Simulation summary

[PBEsol] copper(II) aluminate spinel: maximum local spin moment = 0.635 μB
[PBE] cadmium germanium diarsenide [Amm2]: volume per atom = 26.9 Å^3/atom
[PBEsol] Ge5Si3 [P3m1], ε_[1-100] = +1.6%, uniaxial (remark: doubtful: the gap is so narrow that the bands may be crossed or inverted): theoretical smallest direct gap = 0.105 eV
[PBE] Nb5O12 [C2], (100) in-plane biaxial strain of +0.8%: a-axis length = 11.44 Å, length of lattice vector b = 8.026 Å, cell length c = 6.672 Å, density = 3.751 g/cm^3, mean nearest-neighbor separation = 1.862 Å, shortest Nb–neighbor distance in the first coordination shell = 1.825 Å
[GW (G0W0@PBE)] α-gallia, pressurized to 6 GPa: theoretical E_gap = 4.47 eV; vs expt.: Ga2O3 (α, corundum, R-3c) at ambient pressure: band gap = 5.1 eV
[PBEsol] rock-salt barium monoxide [Fm-3m], pressurized to 2 GPa: volume per atom = 20.5 Å^3/atom
[PBEsol+D3] selenium monosulfide [C2], C2 atomic arrangement with 100% mixed pairs: formation energy per atom = -0.03 eV/atom
[PBEsol] GaAl2BN4 [P3m1]: theoretical E_gap = 3.49 eV
[PET-OMAD-S+D3(BJ) (machine-learned potential)] wurtzite aluminium nitride, (0001) in-plane biaxial strain of +1.5%: volume per atom = 10.5 Å^3/atom; vs expt.: unstrained AlN (P63mc): volume = 10.43 Å³/atom (diffraction)
[r2SCAN] Sr2ZrRuO6 [I4/m] (remark: doubtful: it includes the strain energy of another functional's geometry): formation energy per atom = -2.82 eV/atom
[PBEsol] Al4PAs3 [Pmm2], +2.25% (001) biaxial strain, out-of-plane dimension fixed: theoretical smallest direct gap = 1.283 eV
[PBEsol] InGa2Sb3 [P3m1] (remark: doubtful): isotropic shear modulus μ (Hill approximation) = 22.98 GPa, Hill-averaged Young's modulus = 59.39 GPa, elastic constant C11 = 78.06 GPa, elastic constant C12 = 36.12 GPa, elastic constant C13 = 26.62 GPa, elastic constant C33 = 94.19 GPa
[LDA] TaAl5 [R-3c], ε_[0001] = +0.75%, uniaxial: density of states within about 0.4 eV of the Fermi energy = 0.279 states/eV per atom, axial stress under uniaxial loading (tensile positive) = 1.821 GPa
[PBE] T′-La2PdO4 (remark: doubtful): density of states within about 0.2 eV of the Fermi energy = 0.326 states/eV per atom
[r2SCAN] cubic Li3Bi [Fm-3m], +2.4% biaxial strain in the (001) plane: electron effective mass m* = 0.35 m_0
[GLLB-SC] BaSrZr2O6 [P4/mmm], +1.2% biaxial strain in the (001) plane: electron effective mass m* = 0.61 m_0